Calculated properties

Within PBEsol, Cl6MnRbSc (P312, no. 149) is found to have a computed electronic band gap of 2.15 eV. ordered Al0.25Ga0.75P (P3m1, no. 156) was studied in HSE06 (remark: without LO-TO splitting), where its highest-frequency Γ mode without LO–TO splitting equals 455 cm-1. A15 AlMo3 (Pm-3n, no. 223) was studied in WC, where its density of states within about 0.2 eV of the Fermi energy equals 0.460 states/eV per atom. Within PBEsol, Zn7S4TeSe2 (Cm) is found to have a hole eff. mass (directional harmonic avg.) of 0.343 mₑ, an arithmetic mean of the Voigt and Reuss shear moduli of 31.00 GPa, a modulus of elasticity (Hill average) of 80.91 GPa, a polycrystalline Poisson's ratio ν (Hill average) of 0.305 and a longitudinal wave velocity of the polycrystalline aggregate of 4.760 km/s. Within PET-OMat-S+D3(BJ) (machine-learned potential), NOSe2 (P-1, no. 2) (remark: without LO-TO splitting) is found to have a highest-frequency Γ mode without LO–TO splitting of 782 cm-1. Pd2PtSn (P4/mmm, no. 123) (-3% equibiaxial strain in (001)) was studied in PBEsol, where its lowest zone-center optical phonon frequency (negative if imaginary) equals 90.93 cm-1. As3Cd2Cs4Mg2P (Fmm2, no. 42) was studied in PBEsol (remark: without LO-TO splitting), where its highest-frequency Γ mode without LO–TO splitting equals 268 cm-1. NbSiZr (Ima2, no. 46) was studied in PBEsol, where its B0 equals 165 GPa. Within PBEsol, Al2As2InN (Cm, no. 8) is found to have a B0 of 86 GPa. Within r2SCAN, sodium metagallate (NaGaO2) (R-3m, no. 166) (+2% equibiaxial strain in (0001)) is found to have an a of 3.037 Å, a length of lattice vector c of 15.80 Å, a D_calc of 4.923 g cm⁻³, an average nearest-neighbor distance ⟨dNN⟩ of 2.121 Å, a shortest Na–neighbor distance in the first coordination shell of 2.371 Å and a largest Na–ligand distance in the first coordination shell of 2.371 Å. Experiment gives unstrained NaGaO2 (β-NaFeO2 type, Pna21) a density of 3.91 g/cm³. GaPSe4 (P-42c, no. 112) (under 1.5 GPa pressure) was studied in HSE06+D3, where its computed electronic band gap equals 2.25 eV. Within PBEsol+DMFT, AgPd2Sn (Fm-3m, no. 225) is found to have a maximum long-time d-shell magnetic moment in the paramagnetic phase of 0.015 Bohr magnetons, a highest instantaneous on-site magnetic moment of the d electrons of 0.653 Bohr magnetons and a QP mass enhancement of 1.015. Ni4W (I4/mmm, no. 139) was studied in PBEsol, where its volume equals 11.5 Å³/atom. In the lab, Ni4W (I4/m) shows a volume of 11.67 Å³/atom (diffraction). GaSiY2 (Pm, no. 6) was studied in BEEF-vdW, where its volume equals 22.8 Å³/atom. Within PET-OMat-S (machine-learned potential), WC-type zirconium monotelluride is found to have a lowest zone-center optical phonon frequency (negative if imaginary) of 203.7 cm-1. Y4HfZrZn6 (C2/m) was studied in MACE-MPA-0 (machine-learned potential), where its enthalpy of formation equals -0.28 eV atom⁻¹.